Calculated properties

NiRh2 (space group No. 71) by r2SCAN meta-GGA (remark: doubtful: it includes the strain energy of another functional's geometry) => formation energy 0.05 eV per atom
LiAgTe (space group F-43m) by DFT (PBEsol) => theoretical density 5.859 g/cm^3, mean distance to the closest neighbouring atom 2.815 Å, cell length a 6.501 Å, average nearest-neighbor distance at the 8-coordinate Te site 2.815 Å
ordered Ta0.5Nb0.5N (space group No. 164), P-3m1-ordered, unlike-pair fraction 25% by WC => calculated energy gap 0.00 eV
AuTlTe2 (space group No. 119), fixed AgTlTe2 cell by PBE+SOC => Fermi velocity averaged over the Fermi surface 6.582 10⁵ m/s
tetragonal CuI by r2SCAN+D3(BJ) (remark: doubtful: it includes the strain energy of another functional's geometry) => total energy per atom referenced to the zinc-blende (B3) structure 6.97 meV per atom
GeScGaTe4 (space group No. 160) by DFT-LDA => V/N 26.8 Å^3/atom
CsPbBr2Cl (space group No. 123) by GW (G₀W₀@PBE) => calculated minimum direct band gap 2.305 eV; vs experimental value: CsPbBr2Cl (alloy, Pnma): band gap 2.59 eV
MgCdSiGeO6 (space group R3), +1.5% biaxial strain in the (0001) plane by DFT (PBE) => strain energy per atom 5.913 meV per atom, half-trace of the in-plane stress tensor (compression negative) 6.274 GPa
AlCu (space group No. 221), P = 2 GPa by PET-OMAD-S (machine-learned potential) => V/N 12.7 Å^3/atom; vs experimental value: AlCu (C2/m) at ambient pressure: volume 14.03 Å³/atom (diffraction)
Al2NP (space group No. 164) by DFT (PBEsol) => density of states within about 0.2 eV of the Fermi energy 0.299 states/eV per atom, Fermi velocity averaged over the Fermi surface 9.835 10⁵ m/s
cubic perovskite LaAlO3 by PBE+D3 => V/N 10.9 Å^3/atom; vs experimental value: volume 11.08 Å³/atom (diffraction)
AgBiSbI (space group No. 160) by DFT (PBE) (remark: doubtful: it includes the strain energy of another functional's geometry) => formation energy -0.11 eV per atom
MnFe2Ni9 (space group No. 65), biaxially strained by +0.8% in the (001) plane by DFT (PBEsol) => V/N 10.8 Å^3/atom
Mg2ZnO3 (space group No. 164), biaxially strained by +1% in the (11-20) plane by SCAN => effective mass of electrons 0.33 m0
Sn4Te3Se (space group R3m), on the lattice of Ge4Te3Se by DFT (PBEsol) => K0 94 GPa
TaVW2 (space group No. 47), fixed TaTiW2 cell by optB88-vdW => density of states within about 0.2 eV of the Fermi energy 0.953 states/eV per atom, Fermi velocity averaged over the Fermi surface 4.826 10⁵ m/s
MgSnO2 (space group Pm), on the lattice of CdSnO2 by rev-vdW-DF2 => directional harmonic mean hole mass ⟨1/mh*⟩⁻¹ 1.008 m0
Mg2SiO4 (space group No. 164), biaxially strained by -1.5% in the (10-10) plane by DFT (PBEsol) => strain energy per atom 3.938 meV per atom, half-trace of the in-plane stress tensor (compression negative) -4.058 GPa
byströmite (MgSb2O6) by PBE0@PBE => calculated minimum direct band gap 3.475 eV; vs experimental value: optical gap 4.3 eV (powder, optical)
Au2CuIn (space group P4/mmm), +2% biaxial strain in the (001) plane by DFT (PBEsol) => density of states within about 0.2 eV of the Fermi energy 0.297 states/eV per atom, Fermi velocity averaged over the Fermi surface 11.33 10⁵ m/s
zinc-blende CdS, biaxially strained by -3% in the (001) plane by PET-OMat-S (machine-learned potential) => strain energy per atom 7.638 meV per atom, half-trace of the in-plane stress tensor (compression negative) -1.571 GPa
Gd2O2Se (space group No. 164), +1.5% strain applied along the [0001] axis by DFT (PBEsol) => maximum local spin moment 6.781 Bohr magnetons, strain energy per atom 1.847 meV per atom, uniaxial stress σ (positive in tension) 2.257 GPa
InGa3Se3S (space group P3m1), +2.4% biaxial strain in the (0001) plane by PBE+D3(BJ) => calculated minimum direct band gap 0.313 eV
CdHgSe2 (space group P3m1), +2.4% uniaxial strain along [1-100], other dimensions held by DFT (PBE) => lowest zone-center optical phonon frequency (negative if imaginary) 28.86 cm⁻¹